{"formula": "YAl2Ga6", "sg": "P6/mmm", "xc": "optB88-vdW", "density of states within about 0.2 eV of the Fermi level [states/eV per atom]": 0.426}
{"formula": "NpCuPO", "sg": "P4/nmm", "case": "+2.4% uniaxial strain along [001]", "xc": "BLYP+U", "net magnetic moment [μB/atom]": 0.83}
{"formula": "Mg2 S1 Se5 Zn4", "sg": "P1", "xc": "PBEsol", "calculated smallest direct gap [eV]": 1.550}
{"formula": "manganese tetraboride", "sg": "Immm", "case": "+2.4% biaxial strain in the (100) plane", "xc": "r2SCAN", "volume [Å³/atom]": 7.6, "lab value": "unstrained MnB4 (C2/m): volume 7.33 Å³/atom (diffraction)"}
{"formula": "Mo1 S8 Ti2 V1", "sg": "Pmm2", "xc": "SCAN", "density of states within about 0.4 eV of the Fermi level [states/eV per atom]": 0.421}
{"formula": "Ru4NiPt3Al8", "sg": "I4/mmm", "xc": "HSE06", "calculated band gap [eV]": 0.00}
{"formula": "C24H20O4", "sg": "P2_1/c", "case": "at 4 GPa", "xc": "r²SCAN+D3(BJ)", "lattice constant a [Å]": 11.19, "lattice constant b [Å]": 4.546, "lattice constant c [Å]": 17.36, "density [g/cm³]": 1.698, "mean distance to the nearest neighbour [Å]": 1.155, "shortest distance from O to its first shell of neighbours [Å]": 1.234, "lab value": "C24H20O4 (P21/c): a = 9.172, b = 6.048, c = 9.545 Å (290 K, synchrotron powder XRD, on the paper's own axes)"}
{"formula": "C2 N2 Nb1 Ti3", "sg": "R-3m", "case": "at 3 GPa", "xc": "PBEsol", "density of states within about 0.2 eV of the Fermi level [states/eV per atom]": 0.359}
{"formula": "As1 Ga1 Pt5", "sg": "P4/mmm", "xc": "r2SCAN", "formation energy [eV/atom]": -0.39}
{"formula": "As2 Br3 Fe2 N3", "sg": "P1", "xc": "PBEsol+SOC", "largest spin moment on one atom [μB]": 3.035, "largest orbital moment on one atom, in size [μB]": 0.020}
{"formula": "NbSn2S4Se2", "sg": "P3m1", "case": "on the lattice of NbMo2S4Se2", "xc": "rev-vdW-DF2", "calculated band gap [eV]": 0.00}
{"formula": "AgCu3Au3", "sg": "I4mm", "xc": "MACE-MPA-0 (machine-learned potential)", "elastic constant C44 [GPa]": 51.03, "Poisson's ratio (Hill average)": 0.404, "longitudinal speed of sound in a polycrystal [km/s]": 3.356, "transverse speed of sound in a polycrystal [km/s]": 1.349, "elastic Debye temperature [K]": 182.4}
{"formula": "Sr2CaBr6", "sg": "C2/m", "case": "+1.5% uniaxial strain along [001]", "xc": "HSE06+BSE", "binding energy of the lowest direct exciton [eV]": 0.687, "refractive index at 589 nm with excitons": 1.919}
{"formula": "CdCoAl4O8", "sg": "F-43m", "xc": "PBEsol", "volume [Å³/atom]": 10.0}
{"formula": "In2Ga3N5", "sg": "R3m", "xc": "LDA", "calculated band gap [eV]": 0.19, "lab value": "In2Ga3N5 (alloy, P63mc): band gap 2.05 eV (film, optical transmission)"}
{"formula": "Al6Si5", "sg": "R-3c", "case": "+2% uniaxial strain along [0001], other dimensions held", "xc": "HSE06", "mean electron effective mass [m_e]": 0.23}